Calculated properties

According to hybrid DFT (HSE06), GaAl2N3 (space group P3m1) (-3% biaxial strain in the (0001) plane) has a calculated minimum direct energy gap of 4.457 eV. Experimentally, GaAl2N3 (alloy, P63mc) has a band gap of 4.87 eV (film, optical transmittance and reflectance).
According to DFT (PBEsol), ordered Sc0.5In0.5N (space group P4/mmm, #123) (biaxial ε∥ = -1%, (001) plane) has a lattice strain perpendicular to the (001) planes of 0.844 %.
According to DFT (LDA), ZrVC2 (space group P4/mmm, #123) has a bulk modulus B0 of 271 GPa.
According to DFT (PBEsol), Cd2BeSe3 (space group I-4m2, #119) (remark: doubtful) has a relative permittivity εr (electronic contribution, averaged over directions) of 7.421 and a long-wavelength index of refraction (isotropic average) of 2.724.